Simulation summary

## GePt2Si (Pmma, No. 51)
vdW-DF-C09 results
D(E) averaged from about 0.2 eV below to about 0.2 eV above EF: 0.168 states/eV per atom

## HfOs2 Laves phase, tantalum-for-hafnium substitution (TaHf), 1 of 12 replaced
DFT (PBE) results
D(E) averaged from about 0.4 eV below to about 0.4 eV above EF: 0.889 states/eV per atom

## Mo3NbS8 (Pmm2, No. 25), phosphorus-for-sulfur substitution (PS) (site 1 of 4), 1 of 16 replaced
PBE+D3(BJ) results
D(E) averaged from about 0.4 eV below to about 0.4 eV above EF: 0.293 states/eV per atom

## IrMnSi (Pnma, No. 62)
DFT (LDA) results
V/N: 13.1 Å^3/atom

## V2H (I41/amd), neutral V vacancy, 24-atom cell
vdW-DF-cx results
D(E) averaged from about 0.4 eV below to about 0.4 eV above EF: 0.753 states/eV per atom

## C2SiTa (P63mc, No. 186), neutral tantalum on the silicon site (TaSi), vs. pure elements, 32 atoms/cell
DFT (PBE) results
defect formation energy: 0.15 eV

## (11-20) MoN2W surface (P3m1, No. 156), t_film = 4.2 Å
DFT (LDA) results
electron work function: 4.41 eV

## ferroelectric LiNbO3 (R3c)
DFT (LDA) results
V/N: 10.2 Å^3/atom
lab value: volume = 10.62 Å³/atom (293 K, diffraction)

## germanium (Ge) (R-3m, No. 166), at a (111) biaxial strain of +2%
DFT (r2SCAN) results
calculated energy gap between occupied and unoccupied states: 0.000 eV

## CoCu (P-6m2), (11-20) surface, 7.4 Å film
DFT (PBEsol) results
average nearest-neighbour interatomic distance: 2.358 Å
vertical distance between the film's topmost and bottommost nuclei: 6.114 Å
shortest interatomic distance: 2.295 Å

## diiron trioxide (Fe2O3) (R-3c, No. 167), (0001) facet, t_film = 8.8 Å
DFT (PBEsol) results
average nearest-neighbour interatomic distance: 1.839 Å
vertical distance between the film's topmost and bottommost nuclei: 7.521 Å
shortest interatomic distance: 1.804 Å

## SSe3Zr2 (Cm, No. 8), atomically thin sheet, 2 ML
LDA (VWN) results
calculated Eg: 0.25 eV

## Ge3N8Si3 (Imm2, No. 44), aluminum-for-silicon substitution (AlSi) (6-fold site), 1 of 6 replaced
DFT (LDA) results
calculated maximum gap around the Fermi energy: 1.786 eV
calculated energy gap between occupied and unoccupied states: 0.000 eV

## Ba2O6SnTi (Fm-3m, No. 225)
vdW-DF2 results
energy of mixing ΔE_mix (reference states: BaTiO3 and BaSnO3, both in space group Pm-3m): -10.02 meV per atom

## elemental tin (Sn) (Fm-3m, No. 225), (110) facet, t_film = 3.4 Å
DFT (r2SCAN) results
surface energy σ: 0.41 J/m²
lab value: Sn (I41/amd): mean surface energy = 0.68 J/m² (solid at melting point)

## (010) GaN2OP surface (Cm, No. 8), t_film = 17.6 Å
DFT (PBEsol) results
conduction band minimum below the vacuum level: 4.30 eV